First-principles data

delta′-niobium nitride, under uniaxial strain of +0.8% in the [0001] direction by r2SCAN => density of states within about 0.2 eV of the Fermi level 0.181 states/eV per atom, mean Fermi velocity 4.322 10⁵ m/s, Drude plasma energy (mean over directions) 2.947 eV, Drude plasma energy (in the basal plane) 2.768 eV, Drude plasma energy (along c) 3.275 eV, resistivity times mean free path, ρλ (mean over directions) 26.73 10⁻¹⁶ Ω m²; vs experimental value: NbN (Fm-3m): plasma energy 8.89 eV (film, Drude-Lorentz fit to a published dielectric function), plasma energy 9.15 eV (film, Drude-Lorentz fit to a published dielectric function)
GaTl₂Zr in I4/mmm, No. 139 by HSE06 => density of states within about 0.2 eV of the Fermi level 0.267 states/eV per atom, mean Fermi velocity 8.529 10⁵ m/s